Computed values

## Zn$_{2}$Si [P-3m1, No. 164], lattice fixed to that of Zn$_{2}$Ga
DFT (r2SCAN) results
density of states within about 0.2 eV of the Fermi energy: 0.290 states/eV per atom
mean magnitude of the group velocity on the Fermi surface: 12.45 10⁵ m/s
polarization-averaged intraband plasma energy: 10.42 eV
in-plane Drude plasma frequency: 11.04 eV
intraband plasma frequency ω$_{p}$ (E ∥ c): 9.035 eV
mean ρ$_{0}$ × λ over crystal directions: 7.061 10⁻¹⁶ Ω m²

## GaAl$_{4}$N$_{2}$Sb$_{3}$ [I-4m2, No. 119]
DFT (PBEsol) results
density of states within about 0.2 eV of the Fermi energy: 0.417 states/eV per atom

## NaSe3 [Imm2]
MS0 results
density of states within about 0.2 eV of the Fermi energy: 0.316 states/eV per atom
mean magnitude of the group velocity on the Fermi surface: 4.571 10⁵ m/s

## TaNiCo$_{4}$ [F-43m, No. 216]
DFT (PBEsol) results
density of states within about 0.2 eV of the Fermi energy: 1.716 states/eV per atom
spin polarisation near the Fermi level: -65.97 %
shear modulus (VRH average): 100.7 GPa
Hill-averaged Young's modulus: 265.2 GPa
C11: 373.1 GPa
C12: 176.1 GPa

## TaRu$_{4}$CN$_{4}$ [P3m1, No. 156]
PBEsol+SOC results
density of states within about 0.2 eV of the Fermi energy: 0.808 states/eV per atom

## SrPt2ZnMg [I-4m2]
PBEsol+SOC results
density of states within about 0.2 eV of the Fermi energy: 0.374 states/eV per atom

## HfTi$_{3}$Pd$_{2}$ [P4mm, No. 99]
DFT (r2SCAN) results
density of states within about 0.2 eV of the Fermi energy: 0.630 states/eV per atom
polarization-averaged intraband plasma energy: 4.248 eV
in-plane Drude plasma frequency: 4.595 eV
intraband plasma frequency ω$_{p}$ (E ∥ c): 3.449 eV
mean ρ$_{0}$ × λ over crystal directions: 12.22 10⁻¹⁶ Ω m²
in-plane ρ$_{0}$ × λ (⊥ c): 10.71 10⁻¹⁶ Ω m²

## Ti$_{2}$NbAl$_{3}$ [Cmmm, No. 65]
optB86b-vdW results
remark: doubtful: the average over energy may be far from the value at the Fermi level itself, and can even change the other way
density of states within about 0.2 eV of the Fermi energy: 0.699 states/eV per atom

## MoNi5 [P-62m]
DFT (r2SCAN) results
density of states within about 0.2 eV of the Fermi energy: 1.114 states/eV per atom

## LaCu$_{2}$Al$_{3}$ [P6/mmm, No. 191]
rMS-RPBEl results
density of states within about 0.2 eV of the Fermi energy: 0.306 states/eV per atom

## Ni$_{2}$Si$_{3}$ [P6$_{3}$/mmc, No. 194], lattice fixed to that of Pt$_{2}$Si$_{3}$
hybrid DFT (HSE06) results
density of states within about 0.2 eV of the Fermi energy: 0.263 states/eV per atom

## Ba$_{2}$SrCaCu [P4/mmm, No. 123], lattice fixed to that of Ba$_{2}$SrCaAg
optB86b-vdW results
density of states within about 0.2 eV of the Fermi energy: 0.986 states/eV per atom

## AlSc$_{3}$Ru$_{2}$ [P4/mmm, No. 123], lattice fixed to that of MgSc$_{3}$Ru$_{2}$
revTPSS results
density of states within about 0.2 eV of the Fermi energy: 0.531 states/eV per atom

## PdB [I4/mmm]
BLYP results
density of states within about 0.2 eV of the Fermi energy: 0.311 states/eV per atom
mean magnitude of the group velocity on the Fermi surface: 4.496 10⁵ m/s

## NbTiMoS$_{6}$ [P3m1, No. 156]
DFT (LDA) results
density of states within about 0.2 eV of the Fermi energy: 0.453 states/eV per atom

## AuCu$_{2}$AsTe$_{4}$ [I-42m, No. 121]
HSE03 results
density of states within about 0.2 eV of the Fermi energy: 0.106 states/eV per atom

## A15 niobium-germanium [Pm-3n, No. 223], [110] axis strained uniaxially by +1.5%
DFT (PBEsol) results
density of states within about 0.2 eV of the Fermi energy: 1.354 states/eV per atom
E$_{strain}$: 1.247 meV per atom
uniaxial stress (+ tensile, − compressive): 2.327 GPa

## La$_{2}$NiSn$_{3}$ [Pmm2, No. 25], lattice fixed to that of La$_{2}$NiGe$_{3}$
BEEF-vdW results
density of states within about 0.2 eV of the Fermi energy: 0.479 states/eV per atom

## Cr$_{3}$Al [Pm-3n, No. 223], lattice fixed to that of Cr$_{3}$Si
AM05 results
density of states within about 0.2 eV of the Fermi energy: 0.636 states/eV per atom
maximum atom-resolved spin moment: 0.000 μB

## CsIn$_{2}$ [Imma, No. 74]
hybrid DFT (HSE06) results
density of states within about 0.2 eV of the Fermi energy: 0.699 states/eV per atom

## Pd$_{2}$AgZn [Fm-3m, No. 225], at 16 gigapascals
BEEF-vdW results
density of states within about 0.2 eV of the Fermi energy: 0.182 states/eV per atom
mean magnitude of the group velocity on the Fermi surface: 9.679 10⁵ m/s

## fcc palladium, biaxially strained by -1.5% in the (111) plane
rMS-RPBEl results
density of states within about 0.2 eV of the Fermi energy: 2.033 states/eV per atom
mean magnitude of the group velocity on the Fermi surface: 3.139 10⁵ m/s
polarization-averaged intraband plasma energy: 7.636 eV
in-plane Drude plasma frequency: 7.884 eV
intraband plasma frequency ω$_{p}$ (E ∥ c): 7.115 eV
mean ρ$_{0}$ × λ over crystal directions: 4.231 10⁻¹⁶ Ω m²
experiment: unstrained Pd (Fm-3m): plasma energy 5.46 eV (Drude fit by eye to infrared optical constants), plasma energy 6.5 eV (crystalline, Drude fit), plasma energy 6.5 eV (crystalline, Drude range up to 0.16 eV, damping 0.16 eV, optical)

## Cr$_{2}$InB$_{2}$ [Cmmm, No. 65]
r2SCAN+rVV10 results
density of states within about 0.2 eV of the Fermi energy: 0.711 states/eV per atom

## IrPt4 [I4/m]
hybrid DFT (HSE06) results
density of states within about 0.2 eV of the Fermi energy: 0.998 states/eV per atom

## V2Nb2CN3 [P4mm], on the lattice of Ti2Nb2CN3
DFT (PBEsol) results
density of states within about 0.2 eV of the Fermi energy: 0.740 states/eV per atom

## RuPb$_{4}$P$_{4}$ [P1, No. 1]
DFT (PBEsol) results
density of states within about 0.2 eV of the Fermi energy: 0.238 states/eV per atom

## Ti$_{3}$Ru [Immm, No. 71], biaxially strained by +1% in the (001) plane
DFT (LDA) results
density of states within about 0.2 eV of the Fermi energy: 1.157 states/eV per atom
mean magnitude of the group velocity on the Fermi surface: 2.574 10⁵ m/s

## Sc$_{4}$SiSeS$_{2}$ [P2/m, No. 10]
AM05 results
density of states within about 0.2 eV of the Fermi energy: 0.404 states/eV per atom

## Ga2Cu2ScLa [P-3m1], pressure: 3 GPa
r2SCAN+SOC results
density of states within about 0.2 eV of the Fermi energy: 0.482 states/eV per atom

## Zr$_{2}$GaSb$_{3}$ [P-4m2, No. 115], applied [100]–[001] shear of +1.2%
DFT (r2SCAN) results
density of states within about 0.2 eV of the Fermi energy: 0.335 states/eV per atom
E$_{strain}$: 0.569 meV per atom
σ$_{shear}$: 0.676 GPa

## Ti3S2Se2Te2 [P3m1]
DFT (LDA) results
density of states within about 0.2 eV of the Fermi energy: 0.434 states/eV per atom

## Mg$_{3}$Sc$_{2}$Rh [P4/mmm, No. 123]
hybrid DFT (HSE06) results
remark: doubtful
density of states within about 0.2 eV of the Fermi energy: 0.367 states/eV per atom